crystal  symmetry  system  lab value  method  remark  result
Ni4InSb  P-6m2  -  -  r2SCAN+rVV10  -  rigidity modulus 40 GPa; elastic modulus (E) 112 GPa
CdAlBiTe  R3m  -  -  Boltzmann equation in r2SCAN+rVV10  -  fractional contribution of intermode tunnelling to κph at T = 300 K from the phonon Boltzmann equation in r2SCAN 0.63 %; lattice thermal conductivity anisotropy ratio κ_max/κ_min at 300 K (BTE, r2SCAN) 1.12; lattice thermal conductivity along the least conductive direction at 300 K (BTE, r2SCAN) 5.74 W m-1 K-1; mean relative spectral width of the phonon modes at 300 K from Boltzmann transport theory at the r²SCAN level 1.13 %; r2SCAN BTE lattice thermal conductivity at 300 K, averaged over x, y and z 6.21 W m-1 K-1
monoclinic SnSiSe₃  #12  -  -  r2SCAN+rVV10  -  heat of formation -0.4 eV/atom
monoclinic InCd₂AgS₄  #8  -  -  r2SCAN+rVV10  -  V/N 25 Å3/atom
orthorhombic GaPtSr₂  #38  -  -  rev-vdW-DF2  -  V/N 28 Å3/atom
(013)-oriented orthorhombic AlGaZnO₄ surface  #74  -  -  r²SCAN  may be polar  surface energy γ 1.7 J/m²
(110)-oriented cubic AlPtY₄ surface  #216  -  -  r²SCAN  -  surface energy γ 1.2 J/m²
FePd8  I4/mmm  (301) surface  -  r²SCAN  -  surface energy γ 1.6 J/m²
(101)-oriented tetragonal IrFe₅Si₂ surface  #115  -  -  r²SCAN  -  surface energy γ 2.2 J/m²
tetragonal FeYSi  #129  -  -  revTPSS  -  V/N 17 Å3/atom
BaPtTeO6  P312  -  -  r²SCAN  -  lattice thermal conductivity along the most conductive direction at 300 K (BTE, r2SCAN) 10.46 W m-1 K-1
tetragonal ZrSc₄N₄  #87  -  -  r²SCAN  -  300 K resistivity of 8-nm-wide square nanowires from r2SCAN, corrected for spin-orbit interaction where applicable 47.7 μΩ-cm; r2SCAN Drude scattering time τ of electrons at 300 K, including any SOC correction 16.3 fs; phonon-limited resistivity at 77 K from the Ziman formula (r2SCAN, including any spin-orbit correction) 1.32 μΩ-cm; Drude plasma energy at the r2SCAN level, with any correction for the spin-orbit interaction 3.33 eV; temperature coefficient of resistivity (TCR) due to electron-phonon scattering at 300 K 0.485 % per K; r2SCAN electrical resistivity anisotropy ratio (max/min, including any SOC correction) 1.65
orthorhombic La₄N₃F  #65  -  -  r²SCAN  -  heat of formation -1.9 eV/atom
orthorhombic VMnCuO₄  #63  -  -  r2SCAN+U with independent particles and r2SCAN+U's gap, where absorption reaches 1 per μm  by direct transitions alone, 0.14 eV above the indirect gap  photon energy at which the absorption coefficient reaches 1 μm⁻¹ 1.98 eV
CaGa2Te4  Cccm  -  -  r²SCAN  -  density 5.13 g cm⁻³; energy relative to competing phases 28 meV/atom; cohesive energy per atom 3.22 eV/atom
orthorhombic ZnCu₂GeSe₂S₂  #31  -  -  HSE06+D3  -  V/N 20 Å3/atom
orthorhombic Sr₂GeSe₂S₂  #40  -  -  r²SCAN  -  bulk modulus B0 37 GPa
scheelite-type TcAgO₄  #88  -  -  HSE06, with r2SCAN's spin-orbit correction  -  calculated photodiode Eg 2.69 eV
tetragonal ZnNaAs  #129  -  -  r²SCAN  -  highest directional κL at 300 K (r2SCAN+vdW) 3.09 W m-1 K-1
tetragonal NiZnGeO₄  #91  -  -  Boltzmann equation in r2SCAN+U  without scattering by spins  r2SCAN+U Boltzmann-transport phonon thermal conductivity anisotropy factor (highest/lowest direction) at T = 300 K 1.07; lowest directional κL at 300 K (r2SCAN+U, phonon BTE) 20.62 W m-1 K-1; r2SCAN+U direction-averaged lattice thermal conductivity κL at 300 K 21.1 W m-1 K-1
HfGeSe  P4/nmm  -  -  r2SCAN, from the optical spectrum  -  Drude plasma frequency 2.75 eV
hexagonal MoTiN₂  #194  temperature: 300, mass of: N, mass: 48.0  -  Boltzmann equation in r2SCAN, with N's mass set to 48  -  mean phonon Γ/ω at 300 K (r2SCAN BTE, atomic mass of one species altered) 0.20 %; share of κ_lat due to interband phonon tunnelling at 300 K (r2SCAN, Boltzmann equation, mass substitution on one element) 0.43 %; relative weight of four-phonon processes in the scattering of heat-conducting phonons at 300 K after changing the mass of one atomic species (r2SCAN Boltzmann transport) 9.8 %; κ-weighted median phonon MFP at 300 K with mass substitution on one element (Boltzmann transport, r2SCAN meta-GGA) 48.6 nm
MgAl2O4  Imma  -  MgAl2O4 (spinel, Fd-3m): formation enthalpy = -2288 kJ/mol (298 K)  r²SCAN  -  heat of formation -3.2 eV/atom
monoclinic TaCrO₄  #13  -  TaCrO4 (alloy, P42/mnm): band gap = 2.82 eV (UV-vis diffuse reflectance)  r2SCAN+U  -  calculated minimum vertical gap between the valence and conduction bands 2.78 eV